First-principles data

According to PBEsol, ZrNb3C2N2 (space group P-3m1) (P-3m1 order with 12% unlike pairs) has an E_f of -1.05 eV/atom.
At the r2SCAN level, inverse perovskite lithium barium fluoride shows an E_f of -3.80 eV/atom.
At the PBE+D3(BJ) level, VReS2Te2 (space group P-6m2) shows an E_f of -0.42 eV/atom.
At the PBE level, hafnium silicate (space group F-43m) shows an E_f of -3.06 eV/atom. Experimentally, HfSiO4 (hafnon (zircon structure), I41/amd) has a formation enthalpy of -2050.6 kJ/mol (298 K, drop solution calorimetry).
At the SevenNet-0 (machine-learned potential) level, InGaTe3 (space group C2/m) shows an E_f of -0.24 eV/atom.
According to LDA, Ta3V3C2N (space group P3) (remark: doubtful: it includes the strain energy of another functional's geometry) has an E_f of -0.82 eV/atom.
At the PET-MAD-S 1.6 (machine-learned potential) level, Ca2Y2CSb2 (space group P-6m2) shows an E_f of -0.64 eV/atom.
According to LDA, TiRuCN (space group R3m) has an E_f of -0.74 eV/atom.
According to MACE-MPA-0 (machine-learned potential), KLaHfZrO6 (space group I-4) has an E_f of -3.36 eV/atom.
At the LAK level, Mn2FePt3 (space group Pmmm) (remark: not the ground state; doubtful: it includes the strain energy of another functional's geometry) shows an E_f of -0.53 eV/atom.
At the LDA level, MnCo2NiB4 (space group Pm) (remark: doubtful: it includes the strain energy of another functional's geometry) shows an E_f of -0.45 eV/atom.
According to PBEsol, La4O3S3 (space group P2/m) has an E_f of -2.68 eV/atom.
According to PET-OMat-S (machine-learned potential), D024 HfPd3 has an E_f of -0.87 eV/atom. Measurements on it find a formation enthalpy of -354 kJ/mol, or -0.9172 eV/atom (powder, direct synthesis calorimetry).
At the SevenNet-l3i5 (machine-learned potential) level, CoPd3Si4 (space group P4mm) shows an E_f of -0.42 eV/atom.
At the LDA level, Pb2HfTiO6 (space group I4mm) shows an E_f of -2.86 eV/atom.
At the LDA level, Ti2NbN3 (space group C2/m) (C2/m order with 44% unlike pairs) shows an E_f of -1.94 eV/atom.